DFT results

| Crystal | Space group | Case | Method | Remark | Result | measured |
|---|---|---|---|---|---|---|
| tetragonal hafnium dihydride | - | - | rev-vdW-DF2 | - | ΔEf -0.51 eV per atom | formation enthalpy = -132 kJ/mol |
| Pd2BiAs | P-6m2, #187 | on the lattice of Pd2BiSb | LAK | - | calculated band gap Eg 0.00 eV | - |
| ordered BaHf0.5Zr0.5O3 | P4/mmm, #123 | at 6 GPa | PBE0@PBE | - | calculated band gap Eg 5.95 eV | - |
| CaZn2Ge2 | P4/nmm | - | PBE | - | calculated band gap Eg 0.00 eV | - |
| K2Ge2PSb | P3m1 | - | PBE | doubtful | elastic stiffness constant C44 16.17 GPa; Poisson's ratio (Voigt–Reuss–Hill average) 0.360; vL (polycrystal) 3.389 km s⁻¹; transverse elastic wave velocity in the polycrystal 1.586 km s⁻¹; elastic Debye temperature θD 171.9 K | - |
| CoAg2Al | P3m1 | - | PET-OMat-S (machine-learned potential) | - | Hill shear modulus 35.80 GPa; Young's modulus (Voigt–Reuss–Hill average) 96.35 GPa; elastic stiffness constant C11 153.4 GPa; elastic stiffness constant C12 89.56 GPa; elastic stiffness constant C13 68.83 GPa; elastic stiffness constant C33 175.4 GPa | - |
| γ-TiAl | P4/mmm | - | PBE | - | elastic stiffness constant C13 84.23 GPa; elastic stiffness constant C33 169.7 GPa; elastic stiffness constant C44 111.8 GPa | - |
| ordered ScIn0.5Ga0.5O3 | P-3m1, #164 | -2% biaxial strain in the (0001) plane | PBEsol | - | elastic strain energy 13.57 meV/atom; ⟨σ∥⟩ (tension positive) -9.063 GPa | - |
| Na2I3 | R-3c, #167 | at 8 GPa | MACE-MPA-0 (machine-learned potential) | - | atomic volume 27.9 Å³ per atom | - |
| Pd2NiZn | Pmm2, #25 | - | PBE | - | atomic volume 13.8 Å³ per atom | - |
| KLaHf2O6 | Amm2, #38 | - | vdW-DF-cx | - | calculated band gap Eg 3.49 eV | - |
| Ti3MoAl8 | Imm2, #44 | -1% uniaxial strain along [100] | r²SCAN | - | average DOS within approximately ±0.4 eV of the Fermi level 0.507 states/eV per atom | - |
| ordered In0.25Ga0.25Al0.5P | Cm, #8 | - | SCAN | - | ΔEf -0.57 eV per atom | - |
| 4H-SiC | P63mc | -0.5% biaxial strain in the (10-10) plane | Vashishta (force field) | - | atomic volume 10.2 Å³ per atom | unstrained SiC (R3m): volume = 10.33 Å³/atom (diffraction) |
| ordered Al0.75In0.25N | I4/mmm, #139 | +1.2% uniaxial strain along [001] | PBEsol | - | cell parameter a 4.250 Å; lattice constant c 8.484 Å; density ρ 5.458 g/cm^3; mean NN distance 2.066 Å; distance from indium to the closest atom in its first coordination shell 2.125 Å; longest In bond length in the first coordination shell 2.269 Å | - |
| Li2NbTaO6 | R-3 | R-3 order with 0% unlike pairs | revPBE | doubtful: it includes the strain energy of another functional's geometry | ΔEf -2.48 eV per atom | - |
| PbSi3C4 | P3m1 | +1.5% uniaxial strain along [11-20], other dimensions held | PBE | - | elastic strain energy 3.008 meV/atom; uniaxial stress σ (positive in tension) 5.131 GPa | - |
| CsRb2Mn2F9 | P6_3/mmc, #194 | - | r²SCAN | - | magnetic moment per atom 0.57 μ_B/atom | - |
| hcp copper | P6_3/mmc, #194 | +2.25% biaxial strain in the (10-10) plane, other dimensions held | LDA | - | average DOS within approximately ±0.2 eV of the Fermi level 0.313 states/eV per atom; average Fermi velocity 10.04 10⁵ m/s; elastic strain energy 14.53 meV/atom; ⟨σ∥⟩ (tension positive) 8.754 GPa | - |
| MgHg2Zn3Se6 | P31m, #157 | - | PET-OMat-S+D3(BJ) (machine-learned potential) | without LO-TO splitting | highest optical phonon frequency at Γ 310 cm⁻¹ | - |
| MgZn4O5 | R-3m | - | PBE | doubtful | directionally averaged hole effective mass (harmonic mean) 1.113 mₑ | - |
| InGaN2 | Cm | +2.4% biaxial strain in the (010) plane | PET-OMAD-S (machine-learned potential) | - | elastic strain energy 13.62 meV/atom; ⟨σ∥⟩ (tension positive) 6.729 GPa | - |
| CsNaAu2 | P4/mmm | - | PBEsol+D3(BJ) | doubtful: it includes the strain energy of another functional's geometry | ΔEf -0.06 eV per atom | - |
| berlinite aluminium phosphate | P3_221, #154 | - | MACE-MPA-0+D3(BJ) (machine-learned potential) | - | atomic volume 12.9 Å³ per atom | volume = 12.86 Å³/atom (diffraction) |
| VWO5 | Amm2 | - | PET-OMat-S (machine-learned potential) | - | atomic volume 13.3 Å³ per atom | - |
| tin monoxide | Pmn2_1, #31 | +3.6% shear strain between [001] and [100] | rev-vdW-DF2 | - | elastic strain energy 1.785 meV/atom; shear component of the stress tensor 0.776 GPa | - |
| cubic CsCdCl3 | Pm-3m | - | PET-OMat-S (machine-learned potential) | - | vL (polycrystal) 3.527 km s⁻¹; transverse elastic wave velocity in the polycrystal 1.923 km s⁻¹; elastic Debye temperature θD 204.8 K | - |
| Mg3Co5O8 | Pm, #6 | - | rigid-ion Morse (force field) | not the ground state | Hill shear modulus 32.02 GPa; Young's modulus (Voigt–Reuss–Hill average) 88.04 GPa; Poisson's ratio (Voigt–Reuss–Hill average) 0.375; vL (polycrystal) 6.113 km s⁻¹; transverse elastic wave velocity in the polycrystal 2.734 km s⁻¹; elastic Debye temperature θD 401.0 K | - |
| aluminum nitride | - | +1% uniaxial strain along [0001] | PET-OMat-S (machine-learned potential) | - | atomic volume 10.7 Å³ per atom | unstrained AlN (P63mc): volume = 10.43 Å³/atom (diffraction) |
| KAu3S2 | C2/m | - | PET-MAD-S 1.6 (machine-learned potential) | - | ΔEf -0.40 eV per atom | - |
| FeCoMn2 | Fm-3m, #225 | - | revPBE | - | atomic volume 11.7 Å³ per atom | - |
| Fe4STe3 | Pmm2 | +2% biaxial strain in the (100) plane, other dimensions held | BLYP | doubtful: it relaxed to a cell whose proportions differ from the given one's by over 8% | calculated band gap Eg 0.00 eV | - |